When Mg2ZnO3 (space group P-3m1) (+1% biaxial strain in the (11-20) plane, other dimensions held) is calculated with optB88-vdW, the CBM effective mass is 0.29 mₑ.

When trigonal TiMo4Cr3N8 (space group P3m1) is calculated with optB86b-vdW, the density of states within about 0.4 eV of the Fermi energy is 0.570 states/eV per atom.

When a sheet of ZrSn2S6 is calculated with LAK, the ionization potential (IP) is 7.1 eV.

We ran HSE03 on trigonal Cu2InGaO4 (space group P-3m1) (+2.4% biaxial strain parallel to (10-10)) and found that its calculated minimum direct band gap is 2.285 eV.

When trigonal SnSi2Ge3 (space group P3m1) (uniaxial strain ε = -1.5% along [1-100]) is calculated with GGA-PBEsol, the mean transverse normal strain is 0.323 %.

We ran GGA-PBE on an atomically thin sheet of GeSSe (remark: doubtful) and found that its ionization potential (IP) is 6.3 eV.

When rock-salt titanium carbide (space group Fm-3m) (-0.75% biaxial strain parallel to (001)) is calculated with PET-OMat-S (machine-learned potential), the lowest q = 0 optical phonon frequency ν_opt (minus sign if imaginary) is 463.0 cm^-1.

We ran r²SCAN on TiSiC2 (space group P3m1) (remark: doubtful) and found that its CBM effective mass is 0.95 mₑ.

We ran GGA-PBEsol on monoclinic MnFe2PdNi2 (space group Cm) and found that its lattice parameter a is 8.034 Å, its b is 3.639 Å, its c is 5.122 Å, its density is 9.105 g/cm^3, its mean nearest-neighbor separation is 2.471 Å and its β angle of the conventional unit cell is 108.0 degrees.

When orthorhombic TaNbP2 (space group Imm2) (uniaxial strain ε = +0.5% along [100]) is calculated with GGA-PBE (remark: doubtful: the k-mesh, or the interpolation on it, may be too coarse; without LO-TO splitting), the highest Γ-point phonon frequency is 392 cm^-1.

When tetragonal Ca2ZnO2Cl2 (space group I4/mmm) (P = 10 GPa) is calculated with GGA-PBEsol (remark: without LO-TO splitting), the highest Γ-point phonon frequency is 686 cm^-1.

We ran r²SCAN on orthorhombic Pb3Si5 (space group Pmm2) (uniaxial strain ε = +0.5% along [100]) and found that its lattice parameter a is 4.079 Å, its b is 4.240 Å, its c is 12.45 Å, its density is 5.878 g/cm^3, its mean nearest-neighbor separation is 2.506 Å and its minimum first-shell coordination distance d_min of Si is 2.403 Å.

In experiments on Zn (P63/mmc) at ambient pressure, the volume is 15.21 Å³/atom (diffraction). We ran vdW-DF-cx on hcp Zn (space group P63/mmc) (at 6 GPa) and found that its V/N is 13 Å3/atom.

We ran LDA on cubic CsO4Cl and found that its CBM effective mass is 0.58 mₑ.

When orthorhombic SnGeSi (space group Imm2) is calculated with AM05 (remark: doubtful: it includes the strain energy of another functional's geometry), the formation energy is 0.1 eV atom⁻¹.

When monoclinic Hf4AuCuAl6 (space group C2/m) (+0.5% biaxial strain parallel to (001)) is calculated with GGA-PBEsol, the largest Al–ligand distance in the first coordination shell is 3.104 Å and the strain perpendicular to the (001) plane is -0.284 %.

In the lab, Na2MnCl4 (Pbam) shows a = 6.93, b = 11.86, c = 3.86 Å (diffraction, on the paper's own axes). In the lab, unstrained Na2MnCl4 (Sr2PbO4 type, Pbam) shows a density of 2.54 g/cm³ (single crystal, X-ray density). We ran GGA-PBE on Na2MnCl4 (space group Pbam) (-3% uniaxial strain along [001]) and found that its lattice parameter a is 6.987 Å, its b is 12.23 Å, its c is 3.756 Å, its density is 2.511 g/cm^3, its mean nearest-neighbor separation is 2.617 Å and its minimum first-shell coordination distance d_min of Mn is 2.520 Å.

When Pb6C5 (space group C2/m) is calculated with MS2, the density of states within about 0.4 eV of the Fermi energy is 0.409 states/eV per atom.

When Zr3TiO8 (space group Amm2) is calculated with GGA-PBE, the lattice parameter a is 3.572 Å, the b is 7.103 Å, the c is 10.57 Å, the density is 5.568 g/cm^3 and the mean nearest-neighbor separation is 2.004 Å.

We ran r²SCAN on Cd3Br4Cl2 (space group P-1) (-3.6% biaxial strain in the (100) plane, other dimensions held) (remark: doubtful) and found that its harmonic average of the effective mass of holes over crystal directions is 1.141 mₑ.

We ran MACE-MPA-0 (machine-learned potential) on CrSe2 (space group P63/mmc) (remark: doubtful: it includes the strain energy of another functional's geometry) and found that its formation energy is -0.4 eV atom⁻¹.

We ran GGA-PBE on trigonal LaLuO3 (lanthanum lutetium oxide) (space group P3m1) and found that its formation energy is -3.4 eV atom⁻¹.

We ran RPBE on orthorhombic Ca2TiSnO6 (space group Amm2) and found that its calculated energy gap is 2.7 eV.

When tetragonal Tl2ClBr (space group P4/mmm) is calculated with LDA, the bulk modulus B_0 is 33 GPa.